DFT results

Task: estimate the r2SCAN meta-GGA result for zirconium palladium germanide (Zr25Pd3Ge12) (I4/mcm, tetragonal).
Answer: density 7.29 g/cm³, energy above competing phases 92 meV/atom, cohesive energy 5.75 eV/atom and states at Fermi level 0.75 per eV per atom

Q: What does r2SCAN+rVV10 give for a CdInSbTe(11-20) slab (R3m, rhombohedral)?
A: The surface energy is 0.46 J/m².

Q: What does r2SCAN meta-GGA give for nickel iridium boride (Ni2Ir3B3) (Imm2, orthorhombic)?
A: The net magnetic moment is 0.00 μB per atom.

Task: estimate the r2SCAN meta-GGA result for HfRu8Si7 (Pm-3m).
Answer: net magnetic moment 0.00 μB per atom

Task: estimate the r2SCAN+rVV10 result for the (10-14) surface of KLaTe2 (R-3m).
Answer: ionization potential 4.86 eV

Task: estimate the r2SCAN meta-GGA result for magnesium aluminum oxide (MgAl6O10) (Cm, monoclinic).
Answer: bulk modulus 207 GPa

Task: estimate the HSE06 hybrid DFT result for strontium bismuth oxide (Sr4Bi2O9) (P21/c, monoclinic).
Answer: theoretical band gap 2.15 eV

Task: estimate the r2SCAN meta-GGA result for Ni4Pt4Cu3In4Sn4 (Amm2, orthorhombic).
Answer: volume 16.8 Å³ per atom

Task: estimate the r2SCAN meta-GGA result for an isolated Cu impurity in intermetallic Ta2W7 (P-1, triclinic).
Answer: heat of solution of Cu 1.86 eV, heat of solution of Cu at saturation 1.86 eV, change of volume by one atom of Cu -4.2 Å³ and excess of the heat at saturation over that from the element 0.00 eV

As measured, GdBO3 (C2/c) has a saturation moment per atom of 1.32 μB (powder, 2 K, magnetisation saturated in 9 T).
Task: estimate the r2SCAN meta-GGA result for GdBO3 (C2/c, monoclinic) (remark: the magnetic order is undecided).
Answer: largest atomic moment 6.87 μB, magnetisation 0.00 T and lead of parallel spins over the best other order -2 meV per magnetic atom

Q: What does r2SCAN+rVV10 give for Na3LiSi3B9 (R-3m)?
A: The density is 2.12 g/cm³, the energy above competing phases is 27 meV/atom and the cohesive energy is 4.89 eV/atom.

Task: estimate the HSE06 hybrid DFT result for ScIn(BO3)2 (R-3).
Answer: theoretical band gap 5.98 eV

Q: What does r2SCAN meta-GGA give for the (10-12) facet of magnesium zirconium sulfide (Mg3Zr2S5) (P63/mmc, hexagonal)?
A: The surface energy is 1.16 J/m².

Task: estimate the r2SCAN meta-GGA result for an In9Sn7PTe15(02-21) slab (R-3m, rhombohedral).
Answer: adsorption energy of whole H2O in r2SCAN -0.41 eV

Q: What does r2SCAN+rVV10 give for In2Ta3HSe6 (P-3c1, trigonal)?
A: The net magnetic moment is 0.00 μB per atom.

Task: estimate the r2SCAN meta-GGA result for the (101) facet of scandium hafnium palladium silicide (ScHf5Pd16Si7) (Pmm2, orthorhombic).
Answer: surface energy 1.83 J/m²

As measured, Li2CdSnS4 (orthorhombic, Pmn21) has a band gap of 3.26 eV.
Q: What does r2SCAN+rVV10 give for Li2CdSnS4 (P21)?
A: The theoretical band gap is 2.50 eV.

Task: estimate the r2SCAN meta-GGA result for the neutral point defect V_N in CeBN2 (P-1, triclinic).
Answer: change of the net moment by a vacancy 0.67 μB

Task: estimate the HSE06 hybrid DFT result for zinc gallium tin nitride (ZnGa2SnN4) (Pmn21, orthorhombic).
Answer: theoretical least direct gap 2.11 eV

Q: What does HSE06 hybrid DFT give for Ag2WS4 (I-42m)?
A: The theoretical least direct gap is 2.53 eV, the theoretical band gap with spin-orbit coupling is 2.16 eV, the density is 4.37 g/cm³ and the energy above competing phases is 87 meV/atom.

Task: estimate the r2SCAN meta-GGA result for intermetallic Mn8Ga2Al7Sn (P4/nmm, tetragonal).
Answer: volume 15.0 Å³ per atom

Q: What does the study of adsorption in HSE06+D4 (starting from r2SCAN's structures) give for the (010) facet of copper manganese tantalum oxide (Cu3Mn2TaO6) (C2/m, monoclinic) (slab: large)?
A: The adsorption energy of CO by HSE06+D4 is -0.40 eV.

Q: What does r2SCAN meta-GGA give for lithium lanthanum aluminum selenide (LiLa6Al3Se14) (P3, trigonal)?
A: The net magnetic moment is 0.00 μB per atom.

Experiment gives YVO4 (I41/amd) a volume of 13.28 Å³/atom (diffraction).
Q: What does PBE0 give for yttrium vanadium oxide (YVO4) (I41/amd, tetragonal)?
A: The volume is 13.2 Å³ per atom.